Simulation summary

SrCu₂O₂ in I4₁/amd
functional: r²SCAN
volume: 14.7 Å³/atom

SrNiPdAlSi in Pma2
functional: r²SCAN
volume: 18.1 Å³/atom

W₂Ru₅Pt in Amm2
functional: OFR2
volume: 14.1 Å³/atom

Rb₂MnFeC₆N₆ in Fm3̄m, under uniaxial strain of -1% in the [111] direction
functional: GGA-PBEsol
volume: 15.1 Å³/atom

Mg3Pb4S3Se4 in R3m
functional: GGA-PBEsol
volume: 23.6 Å³/atom

Ag2CdSiSe2Te2 in Pc
functional: HSE
volume: 28.7 Å³/atom

ordered W₀.₇₅Mo₀.₂₅O₃ in I4mm, under 9 GPa
functional: GGA-PBEsol
volume: 13.3 Å³/atom

Ti₃Pt₂NiSi₃ in P3m1
functional: r²SCAN
volume: 16.0 Å³/atom

Cs₂RbAsF₆ in Fm3̄m
functional: r²SCAN
volume: 20.9 Å³/atom

C₂F₃N in Cmc2₁, under 3 GPa
functional: rVV10
volume: 11.9 Å³/atom

TiFeIr₆ in P6̄m2
functional: OFR2
remark: not the ground state
volume: 13.9 Å³/atom

YbNi₂O₄ in C2/m
functional: GGA-PBEsol
volume: 11.1 Å³/atom

Ta₄Ir₅P₅ in I4̄
functional: GGA-PBEsol
volume: 17.6 Å³/atom

BaAu₂ in P6/mmm
functional: LAK
volume: 30.7 Å³/atom
experiment: volume 27.44 Å³/atom (diffraction)

cubic magnesium silicide, under uniaxial strain of +1.6% in the [111] direction
functional: optB88-vdW
volume: 21.5 Å³/atom
experiment: unstrained Mg2Si (Fm-3m): volume 21.34 Å³/atom (diffraction)

RhPb₂ in Fddd
functional: r²SCAN
volume: 22.6 Å³/atom
experiment: RhPb2 (I4/mcm): volume 21.64 Å³/atom (diffraction)

TiCr5Tl2 in P-4m2
functional: PET-OMat-S (machine-learned potential)
volume: 15.2 Å³/atom

Cd₄Mg₃S₂Se₅ in R3m, +2.4% biaxial strain parallel to (112̄0)
functional: GGA-PBEsol
volume: 21.3 Å³/atom

CoNiAgSb4 in C2/m, -0.5% biaxial strain in the (010) plane
functional: PET-OMat-S (machine-learned potential)
volume: 20.9 Å³/atom

Ir₃Fe in Cmcm, +2% biaxial strain parallel to (001)
functional: PET-OMat-S (machine-learned potential)
volume: 14.2 Å³/atom

rock-salt GaTe in Fm-3m
functional: WC
volume: 25.2 Å³/atom
experiment: GaTe (C2/m): volume 29.94 Å³/atom (diffraction)

La2FeIr4Sn3 in P-4m2
functional: PET-OMat-S (machine-learned potential)
volume: 21.4 Å³/atom

Nb₂MoRu₄Ag in P4/mmm, -2% biaxial strain parallel to (001)
functional: MACE-MPA-0 (machine-learned potential)
remark: doubtful: it relaxed to a cell whose proportions differ from the given one's by over 8%
volume: 15.5 Å³/atom

NbV2Si in Ama2, +1% biaxial strain in the (100) plane
functional: GGA-PBEsol
volume: 14.0 Å³/atom